Computed values

Within r2SCAN meta-GGA, BaSr2Tl4O9 [R32] is found to have a volume of 16 Å³/atom.
hafnium indium nitride (Hf2InN) [#160] was studied in DFT (PBEsol), where its volume equals 16 Å³/atom.
anticotunnite dimagnesium germanide was studied in r2SCAN meta-GGA, where its volume equals 20 Å³/atom.
VO (vanadium(II) oxide) [#129] was studied in r2SCAN meta-GGA, where its volume equals 9 Å³/atom. As measured, VO (Fm-3m) has a volume of 8.74 Å³/atom (diffraction).
Within r2SCAN+rVV10, LuGaTe3 [Cmc21] is found to have a volume of 33 Å³/atom.
Cs2O6TeTi [#225] was studied in MACE-MPA-0 (machine-learned potential), where its volume equals 14 Å³/atom.
Ga4In [C2/m] was studied in r2SCAN meta-GGA, where its volume equals 21 Å³/atom.
HfS4Te [#12] was studied in PET-OMAD-S+D3(BJ) (machine-learned potential), where its volume equals 21 Å³/atom.